{"formula": "cubic AlN", "sg": "F-43m, no. 216", "experimental value": "a = 4.38 Å (zincblende)", "xc": "PBE+D3", "a [Å]": 4.372}
{"formula": "ThSi2-type BaGe2", "sg": "I41/amd", "experimental value": "a = 4.769, c = 14.737 Å", "xc": "vdW-DF2", "a [Å]": 4.971, "c lattice constant [Å]": 15.492}
{"formula": "monoclinic TlCr5Se8", "sg": "C2/m, no. 12", "experimental value": "a = 18.699, b = 3.594, c = 8.942 Å (diffraction, on the paper's own axes)", "xc": "revPBE", "a [Å]": 19.298, "length of lattice vector b [Å]": 3.715, "c lattice constant [Å]": 9.148, "β [degrees]": 106.05}
{"formula": "rhombohedral Sn4As3", "sg": "R-3m, no. 166", "experimental value": "a = 4.09, c = 36.06 Å (laitakarite type)", "xc": "rev-vdW-DF2", "a [Å]": 4.128, "c lattice constant [Å]": 36.455}
{"formula": "Ce3Al", "sg": "P63/mmc", "experimental value": "volume = 29.27 Å³/atom (diffraction)", "xc": "PBE+D3", "cell volume per atom [A^3/atom]": 24.0}
{"formula": "triclinic Ti4O7", "sg": "P-1, no. 2", "xc": "BLYP", "spin contribution to the Ti magnetic moment [Bohr magnetons]": 0.31}
{"formula": "hexagonal BaMnO3", "sg": "P6_3mc, no. 186", "xc": "r2SCAN+D3", "remark": "with HSE06's ε∞", "highest vibrational frequency at Γ including longitudinal-transverse optical splitting [cm^-1]": 699}
{"formula": "L21-Ni2TiAl", "xc": "DFT (PBEsol)", "formation energy from the elements [eV per atom]": -0.64}
{"formula": "NaTl-type LiAl", "experimental value": "formation enthalpy = -48.6 kJ/mol (experimental value quoted from Barin's thermochemical tables)", "xc": "DFT-LDA", "formation energy from the elements [eV per atom]": -0.20}
{"formula": "orthorhombic CaBi2", "sg": "Cmcm, no. 63", "experimental value": "volume = 30.82 Å³/atom (diffraction)", "xc": "vdW-DF-cx", "cell volume per atom [A^3/atom]": 30.0}
{"formula": "DyFeO3 orthoferrite", "experimental value": "formation enthalpy = -1379 kJ/mol, or -2.858 eV/atom (compiled experimental thermochemistry)", "xc": "revPBE", "formation energy from the elements [eV per atom]": -2.28}
{"formula": "double perovskite Ba2MgWO6", "experimental value": "volume = 13.35 Å³/atom (diffraction)", "xc": "HSE06 hybrid DFT", "cell volume per atom [A^3/atom]": 13.3}